formula & space group & method & remark & elastic Debye temperature [K] & lab value \\
\hline
Lu2V3O8 & C2/m & SevenNet-0 (machine-learned potential) & - & 387.4 & - \\
tetragonal CaAgAsO$_{4}$ & No. 82 & GGA-PBEsol & - & 154.2 & - \\
tetragonal In$_{2}$BP$_{3}$ & No. 119 & GGA-PBEsol & - & 364.2 & - \\
orthorhombic ZrNiIr & No. 74 & PET-OMat-S (machine-learned potential) & - & 353.9 & - \\
monoclinic In$_{3}$NAsSb & No. 8 & PET-OMat-S (machine-learned potential) & - & 218.9 & - \\
orthorhombic Mg$_{6}$Zr$_{3}$Sc$_{5}$ & No. 38 & PET-MAD-S 1.6 (machine-learned potential) & - & 335.5 & - \\
orthorhombic MgYRh & No. 62 & GGA-PBEsol & - & 288.1 & - \\
BaSrCoVO6 & F-43m & r²SCAN & - & 619.4 & - \\
orthorhombic Sr$_{2}$PbF$_{6}$ & No. 71 & r²SCAN & - & 311.8 & - \\
Sn2GeSi & P-3m1 & GGA-PBEsol & - & 228.9 & - \\
monoclinic Cu$_{2}$Ni$_{5}$ & No. 12 & MACE-MPA-0 (machine-learned potential) & - & 437.8 & - \\
rhombohedral Ti$_{2}$PdN & No. 166 & GGA-PBEsol & - & 498.0 & - \\
monoclinic ordered AlP$_{0.4}$As$_{0.4}$Sb$_{0.2}$ & No. 8 & PET-OMAD-S (machine-learned potential) & - & 378.5 & - \\
triclinic Li$_{6}$TaNb$_{4}$VCo$_{6}$Al$_{6}$ & No. 1 & SG4 & - & 524.6 & - \\
monoclinic FeNi$_{3}$P$_{2}$ & No. 15 & GGA-PBEsol & doubtful: it relaxed to a cell whose proportions differ from the given one's by over 8% & 432.6 & - \\
orthorhombic ordered PtGe$_{0.5}$Si$_{0.5}$ & No. 26 & GGA-PBEsol & - & 304.7 & - \\
monoclinic Sc$_{5}$SiS$_{5}$ & No. 12 & GGA-PBEsol & - & 516.9 & - \\
monoclinic La$_{2}$Ni & No. 12 & r²SCAN & doubtful: it relaxed to a cell whose proportions differ from the given one's by over 8% & 148.3 & - \\
orthorhombic TiV$_{5}$W$_{6}$ & No. 71 & GGA-PBEsol & - & 296.8 & - \\
Sc6P3Sb2Bi & C2/m & PET-MAD-S 1.6 (machine-learned potential) & - & 382.2 & - \\
trigonal VWAl & No. 156 & GGA-PBEsol & - & 410.6 & - \\
monoclinic Y$_{6}$BS$_{5}$ & No. 12 & GGA-PBEsol & - & 434.1 & - \\
MgPbSSe & P-6m2 & GGA-PBEsol & - & 241.8 & - \\
orthorhombic TiRh$_{2}$Sn & No. 71 & GGA-PBEsol & - & 375.6 & - \\
TiCu9 & C2/m & MACE-MPA-0 (machine-learned potential) & - & 337.5 & - \\
triclinic ordered In$_{0.5}$Ga$_{0.5}$BAs$_{2}$ & No. 1 & SevenNet-0 (machine-learned potential) & - & 267.4 & - \\
GaB4As5 & Imm2 & PET-OMat-S (machine-learned potential) & - & 540.6 & - \\
orthorhombic MgSc$_{5}$Ni$_{6}$ & No. 71 & PET-OMat-S (machine-learned potential) & - & 368.5 & - \\
SrCaCo4B4 & F222 & MACE-MPA-0 (machine-learned potential) & - & 465.2 & - \\
NaOsO3 & Pnma & GGA-PBEsol & - & 502.8 & Debye temperature 462.4 K (powder, calorimetric, relaxation calorimetry) \\
Au4CeGaZn & I-4m2, no. 119 & MACE-MPA-0 (machine-learned potential) & - & 135.1 & - \\
monoclinic Ba$_{2}$Sr$_{2}$N$_{2}$FBr & No. 10 & SevenNet-0+D3(BJ) (machine-learned potential) & - & 237.2 & - \\